DFT results

PBEsol predicts that berlinite (AlPO4) (space group P3121) (on the lattice of GaPO4) has a computed smallest direct gap of 5.777 eV.
HSE06@PBE predicts that W2MoO9 (space group Cmmm) (-2.25% uniaxial strain along [010], other dimensions held) has a computed smallest direct gap of 2.640 eV.
HSE06@PBE gives AuKSeO6 (space group P312, trigonal) (8 GPa) a computed smallest direct gap of 3.160 eV.
LDA predicts that zircon-type BNbO4 has a computed smallest direct gap of 2.874 eV.
GLLB-SC predicts that lithium tetrathiophosphate (Li3PS4) (space group I-42m, tetragonal) (ε_biax = -0.75% in the (110) plane) has a computed smallest direct gap of 4.906 eV.
PBE predicts that AlInSb2 (space group P3m1, trigonal) (ε_biax = -1.2% in the (0001) plane) has a computed smallest direct gap of 0.215 eV.
In the lab, ZnMgO2 (alloy, P63mc) shows a band gap of 4.5 eV (film). WC gives ZnMgO2 (space group Pmn21, orthorhombic) a computed smallest direct gap of 1.706 eV.
Measurements on SiO2 (P42/mnm) find an optical gap of 8.75 eV (single crystal, 290 K, optical absorption threshold). HSE06 gives silicon(IV) oxide (SiO2) (space group P6322, hexagonal) a computed smallest direct gap of 7.227 eV.
r²SCAN predicts that a sheet of Bi2Se3 has a computed smallest direct gap of 1.534 eV.
B3LYP gives ScCs3Cl6 (space group Fm-3m, cubic) (fixed Rb3ScCl6 cell) a computed smallest direct gap of 6.123 eV.
TASK predicts that GaSc2N3 (space group P-3m1, trigonal) (uniaxial strain ∥ [11-20]: -2.4%) has a computed smallest direct gap of 2.643 eV.
HSE06 predicts that potassium hexahydridoplatinate(IV) (K2PtH6) (space group Fm-3m, cubic) (ε_biax = +2.4% in the (110) plane) has a computed smallest direct gap of 5.088 eV.
HSE06@PBE predicts that AsNbO4 (space group Pna21, orthorhombic) (+2.4% uniaxial deformation along [001], cell otherwise fixed) has a computed smallest direct gap of 4.524 eV.
PBE0 predicts that In2SbP (space group P-4m2) has a computed smallest direct gap of 0.848 eV.
Measurements on Zn3MgO4 (alloy, P63mc) find a band gap of 3.83 eV (film, optical absorption). PBE predicts that Zn3MgO4 (space group I-42m, tetragonal) has a computed smallest direct gap of 1.374 eV.
GW (G₀W₀@PBE) gives PbSiS4 (space group P-4m2, tetragonal) a computed smallest direct gap of 1.494 eV.
HSE06@PBE predicts that CdLiPO4 (space group I-4, tetragonal) (ε_biax = -0.8% in the (110) plane) has a computed smallest direct gap of 5.466 eV.
PBEsol predicts that half-Heusler SnPdZr (ε_biax = -1.5% in the (111) plane) has a computed smallest direct gap of 0.921 eV.
HSE06@PBE predicts that SbPN2Cl4 (space group Cm, monoclinic) (fixed BiPN2Cl4 cell) has a computed smallest direct gap of 3.898 eV.
PBEsol gives SnGe2SiO8 (space group Pmmm, orthorhombic) (ε_biax = +1.5% in the (001) plane) a computed smallest direct gap of 0.944 eV.
LDA gives BaSrHf2O6 (space group P4/mmm) a computed smallest direct gap of 3.771 eV.
SCAN predicts that Ba3HfTi2O9 (space group Amm2) (-2.4% uniaxial strain along [001]) has a computed smallest direct gap of 3.084 eV.
HSE06@PBE predicts that Zr2LaRbO6 (space group Amm2, orthorhombic) has a computed smallest direct gap of 5.521 eV.
optB88-vdW predicts that SnCdCa2F8 (space group P4mm, tetragonal) has a computed smallest direct gap of 3.294 eV.